DFT results

SevenNet-0 (machine-learned potential) run on monoclinic Mg3CuS2Te2 (#5) finished: transverse speed of sound in a polycrystal = 1.764 km/s, elastic Debye temperature = 199.4 K
r2SCAN run on orthorhombic Sc7As2Te2 (#44), neutral tellurium monovacancy (7-fold site), 33-atom simulation cell finished: mean outward shift of the defect site's first shell of neighbours = -0.069 Å, largest shift of a host atom = 0.107 Å
LDA run on Ag2Cr2O7 (P-1), Pb substituting for Ag (5-fold site), 1 in 8 (remark: doubtful: it includes the strain energy of another functional's geometry) finished: substitution energy = -1.93 eV
HSE06 run on RhSb (Pnma), (001) surface, 6.3 Å film finished: density of states within about 0.2 eV of the Fermi level = 0.270 states/eV per atom
MACE-MPA-0 (machine-learned potential) run on orthorhombic Ta2NbW3 intermetallic (#65) finished: lowest optical phonon at the zone centre (negative if imaginary) = 113.1 cm⁻¹
N12 run on tetragonal calcium platinum aluminum germanide (CaPt2AlGe) (#129), neutral aluminum monovacancy, 30-atom simulation cell finished: density of states within about 0.4 eV of the Fermi level = 0.519 states/eV per atom
SOGGA11-X run on 2H delafossite copper(I) aluminate, silver at the copper position, 1 out of 8 finished: calculated widest gap near the Fermi level = 5.700 eV, calculated gap between filled and empty levels = 5.700 eV
r2SCAN run on monoclinic tin germanide (Sn2Ge3) (#8), neutral germanium monovacancy (next to 3 Ge and 1 Sn), 30-atom simulation cell (remark: doubtful: a label or description may not fit the structure that was computed) finished: density of states within about 0.4 eV of the Fermi level = 0.213 states/eV per atom
HSE06 run on rhombohedral indium gallium nitride (In4Ga3N7) (#160), neutral copper interstitial, 42-atom simulation cell finished: calculated widest gap near the Fermi level = 0.545 eV, calculated gap between filled and empty levels = 0.000 eV
HSE06 run on Ru2NiAl3 (P4/mmm), (110) surface, 8.4 Å film (remark: doubtful: it includes the strain energy of another functional's geometry) finished: surface energy = 2.32 J/m2
r2SCAN run on orthorhombic barium gallium oxide (BaGa4O7) (#31), germanium at the gallium position (site 1 of 2), 6.25% Ge doping finished: calculated widest gap near the Fermi level = 3.228 eV, calculated gap between filled and empty levels = 0.000 eV
PET-OMAD-S (machine-learned potential) run on monoclinic Cd2Ga8Sb8TeS (#6) finished: formation energy = -0.19 eV/atom
PBEsol run on tetragonal lanthanum osmium germanide (LaOsGe3) (#107) finished: volume = 19.7 Å³/atom
HSE06 run on monoclinic Ag2Ga4As2SeS3 (#5) (remark: doubtful: it includes the strain energy of another functional's geometry) finished: energy of mixing from AgGa2AsSe2 and AgGa2AsS2 in the I-4m2 structure = -0.019 meV/atom
rVV10 run on monoclinic platinum vanadium telluride (PtV2Te6) (#12), freestanding sheet, 1 ML finished: net magnetic moment = 0.29 μB/atom
PBEsol run on rhombohedral Y8SiAs4S3 (#166), neutral arsenic-on-sulfur antisite, 32-atom simulation cell finished: density of states within about 0.4 eV of the Fermi level = 0.216 states/eV per atom
r2SCAN run on monoclinic Na2Te3Mo3O16 (#5), neutral oxygen monovacancy (site 6 of 8), 24-atom simulation cell finished: calculated widest gap near the Fermi level = 1.731 eV, calculated gap between filled and empty levels = 1.127 eV; vs lab value: undoped Na2Te3Mo3O16 (C2): band gap 2.95 eV
PBEsol run on cubic scandium manganese sulfide (Sc3MnS4) (#221) finished: net magnetic moment = 0.52 μB/atom
r2SCAN+D3(BJ) run on monoclinic calcium lead bromide (Ca2PbBr6) (#12) finished: formation energy = -2.08 eV/atom
r2SCAN run on cubic ruthenium iron iridium silicide (RuFeIrSi) (#216), (110) face, 4.2 Å thick film finished: density of states within about 0.2 eV of the Fermi level = 0.698 states/eV per atom, spin polarisation near the Fermi level = 5.16 %, largest spin moment on one atom = 3.396 μB
HISS run on Ga2AlN2P (P3m1), neutral N vacancy (next to 3 Al and 1 Ga), 24-atom cell finished: density of states within about 0.4 eV of the Fermi level = 0.126 states/eV per atom
r2SCAN run on BaSi2 (P4332), neutral Si interstitial, 24-atom cell finished: largest shift of a host atom = 1.261 Å
BEEF-vdW run on Cs4Pb2Cl4IBr3 (Amm2) finished: formation energy = -1.74 eV/atom
TM run on trigonal BaScP2O8 (#164), neutral phosphorus monovacancy, vs. pure elements, 36 atoms/cell (remark: doubtful: it includes the strain energy of another functional's geometry) finished: formation energy = 13.90 eV
r2SCAN run on cubic lanthanum aluminum oxide finished: mean electron effective mass = 0.56 m_e
r2SCAN+D3(BJ) run on monoclinic Ni2Se3S (#12), freestanding sheet, 1 ML finished: formation energy = -0.24 eV/atom
PBEsol run on U2Pd2In (P4/mbm), (100) surface, 11.2 Å film finished: net magnetic moment = 0.97 μB/atom
r2SCAN+SOC run on hexagonal BaAgBi intermetallic (#187), (11-20) face, 9.7 Å thick film finished: electron affinity = 2.94 eV
LDA run on tetragonal calcium iron silicide (CaFe2Si2) (#139), germanium at the silicon position, 1 out of 10 (remark: doubtful: it includes the strain energy of another functional's geometry) finished: substitution energy = 0.33 eV
HSE06 run on Hf5TaRu6 (Immm), (001) surface, 6.8 Å film finished: density of states within about 0.2 eV of the Fermi level = 0.487 states/eV per atom
r2SCAN run on orthorhombic hafnium titanium nickel silicide (HfTiNi2Si2) (#31), (100) face, 5.5 Å thick film finished: density of states within about 0.2 eV of the Fermi level = 0.889 states/eV per atom
LDA run on V-phase Sc2AlSi2(100), 13.1 Å thick film finished: calculated band gap = 0.00 eV